compound	symmetry	theory	result	measured
As2 Mn3	Cmc21	r²SCAN	net magnetic moment 0.00 μB per atom	As2 Mn3 (C2/m): net moment 0.198 μB/atom (in a field of 10 kOe, at a low temperature, by magnetometry, on a powder)
I6 Np1 V1	P-31m	r2SCAN+U+rVV10	electron density of states mass 5.6 m_e; effective density of conduction states at 300 K 3.3e+20 per cm³; distance to the next conduction band of its spin 0.15 eV; hole mass 6.3 m_e; hole density of states mass 7.0 m_e; effective density of valence states at 300 K 4.6e+20 per cm³	-
C3H2F3N3S	P21/c	r2SCAN+rVV10 shifted to the HSE06 gap	refractive index at long wavelengths 1.71; electronic permittivity 2.93; refractive index at 589 nm 1.75; birefringence at long wavelengths 0.224; birefringence at 589 nm 0.235; Abbe number 23	-
Co2 F8 Sb1 Sr1	P-1	r2SCAN+U	electrons per atom (filled shells, F 2p) 5.6; band centre from the Fermi level (filled shells, F 2p) -7.31 eV	-
Al1 B2 Ti2	Cmmm	r²SCAN	formation energy -0.82 eV per atom	-
Ag5 Cl6 Na1	C2/m	r²SCAN	electron density of states mass 0.31 m_e; effective density of conduction states at 300 K 4.4e+18 per cm³; distance to the next conduction band 2.75 eV; hole mass 1.5 m_e; hole density of states mass 4.7 m_e; effective density of valence states at 300 K 2.6e+20 per cm³	-
Cs1 Ga1 O8 Se2	C2/m	r²SCAN	mean Bader charge (Cs) 0.93 e; mean Bader charge (Ga) 2.12 e; mean Bader charge (Se) 3.01 e; mean Bader charge (O) -1.13 e	-
EuBiO2(NO3)	Cm	r²SCAN	theoretical band gap 0.00 eV	-